1. GdY3Cu2O8 [Amm2], -2% uniaxial strain along [010]: PBEsol longest O bond length in the first coordination shell 2.243 Å, avg. transverse strain ε$_T$ 0.441 %
2. KLaTi2O6 [Amm2]: PBEsol (remark: doubtful) average electron effective mass 0.60 mₑ
3. In$_3$Ga$_2$Bi$_5$ [P4/mmm]: PBEsol (remark: doubtful) electronic density of states near the Fermi level (within about 0.2 eV) 0.517 states/eV per atom
4. RhNi$_4$ [I4/mmm]: r2SCAN volume 11 Å³/atom
5. rock-salt CaO [Fm-3m]: HSE06 volume 14 Å³/atom; vs expt.: volume 13.95 Å³/atom (298 K, diffraction)
6. C$_{16}$H$_{10}$HgN$_4$O$_2$ [P$\bar{1}$]: r2SCAN+D3(BJ) volume 10 Å³/atom; vs expt.: volume 10.44 Å³/atom (85 K, diffraction)
7. KTlBr$_2$ [R$\bar{3}$m]: MS2 volume 37 Å³/atom
8. CoB [I4$_1$/amd], under biaxial strain of -1% in the (001) plane: HSE06 electronic density of states near the Fermi level (within about 0.2 eV) 0.277 states/eV per atom, strain-induced change in total energy 2.959 meV per atom, mean in-plane normal stress in the tension-positive convention -6.283 GPa